Computed values

formula	space group	theory	volume [Å³ per atom]	measured
tetragonal Pt4V3Ta	I4/mmm	PBEsol	14.3	-
rhombohedral ScLaO3	R3c	PET-MAD-S 1.6 (machine-learned potential)	13.4	ScLaO3 (Pnma): volume 13.31 Å³/atom (diffraction)